DFT results

1. cubic NaClO3: BLYP (remark: of the electrons alone, at long wavelengths) refractive index 1.52, linear birefringence 0.000; vs expt.: refractive index = 1.513 (at 656.3 nm, 298 K)
2. AuCl3 [P21/c]: revTPSS (remark: it relaxed far from the starting structure) E_f -0.23 eV atom⁻¹; vs expt.: formation enthalpy = -118 kJ/mol (298 K)
3. KSi2P3 [C2/c], structure from r2SCAN relaxation: r2SCAN0 computed band gap 2.50 eV
4. Bi2MnTe4 [R-3m]: MS2 cell volume per atom 31.2 Å³/atom; vs expt.: volume = 31.69 Å³/atom (diffraction)
5. ferroelectric LiTaO3 [R3c]: r2SCAN0 lattice parameter a 5.106 Å, lattice parameter c 13.728 Å; vs expt.: a = 5.159, c = 13.745 Å (powder XRD)
6. La3Se4 [I-43d]: AM05 E_f -2.02 eV atom⁻¹; vs expt.: formation enthalpy = -1340 kJ/mol (298 K)
7. GdSi [Pnma]: DFT-r2SCAN magnetic moment 3.79 μB/atom; vs expt.: saturation moment per atom = 3.65 μB (single crystal, in a saturating field, 4.2 K, pulsed-field magnetization up to 40 T)
8. CaC2-type LuC2 [I4/mmm]: DFT (LDA) lattice parameter a 3.470 Å, lattice parameter c 5.948 Å; vs expt.: a = 3.563, c = 5.964 Å (diffraction)
9. monoclinic Sr2CaWO6, structure from r2SCAN relaxation: G0W0 and the Bethe-Salpeter equation, for the lowest exciton, which may be dark or indirect computed Eg,opt 3.99 eV; vs expt.: optical gap = 3.6 eV (at room temperature, from the onset of optical absorption)
10. δ-Y2S3, structure from r2SCAN relaxation: r2SCAN0 computed band gap 3.33 eV; vs expt.: band gap = 2.58 eV (monoclinic)
11. Ag2MoO4 [Fd-3m]: DFT-PBEsol lattice parameter a 9.219 Å; vs expt.: a = 9.28 Å (H1_1 (spinel type), diffraction)
12. cassiterite (SnO2), structure from r2SCAN relaxation: LC-ωPBE computed band gap 8.45 eV; vs expt.: band gap = 3.6 eV (rutile, single crystal)
13. ErAu2 [I4/mmm]: vdW-DF2 cell volume per atom 22.9 Å³/atom; vs expt.: volume = 19.94 Å³/atom (diffraction)
14. CsBiGeS4 [P21/c]: r2SCAN+rVV10 cell volume per atom 28.3 Å³/atom; vs expt.: volume = 28.72 Å³/atom (153 K, diffraction)
15. Cs2AgF4 [Cmce]: DFT-r2SCAN lattice parameter a 14.309 Å, lattice parameter b 6.450 Å, lattice parameter c 6.450 Å
16. CuCrO2 [R-3m]: DFT-HSE06 (remark: without LO-TO splitting) maximum zone-center phonon frequency (no LO-TO splitting) 714 1/cm; vs expt.: highest zone-centre phonon = 702.7 cm⁻¹ (3-layer polytype, powder, Raman)